Calculated properties

RPBE gives monoclinic PbGe₂₄Si₁₁O₇₂ [#3] (compare: mixture) a V0 (RPBE) of 16.39 Å3/atom and a RPBE formation energy of -1.782 eV atom⁻¹. RPBE predicts that Ti5Al3N3 [P3m1] (compare: mixture) has a V0 (RPBE) of 13.20 Å3/atom and a RPBE formation energy of -1.032 eV atom⁻¹. RPBE predicts that orthorhombic CaMn₂O₄ [#43] (compare: structure) has a V0 (RPBE) of 12.78 Å3/atom, a RPBE formation energy of -1.982 eV atom⁻¹ and a highest RPBE on-site magnetic moment of 3.07 μB. In the lab, CaMn2O4 (Pbcm) shows a volume of 10.89 Å³/atom (293 K, diffraction). RPBE predicts that monoclinic Pt₃Rh₆Se₁₆ [#10] (compare: mixture) has a V0 (RPBE) of 21.97 Å3/atom and a RPBE formation energy of -0.297 eV atom⁻¹.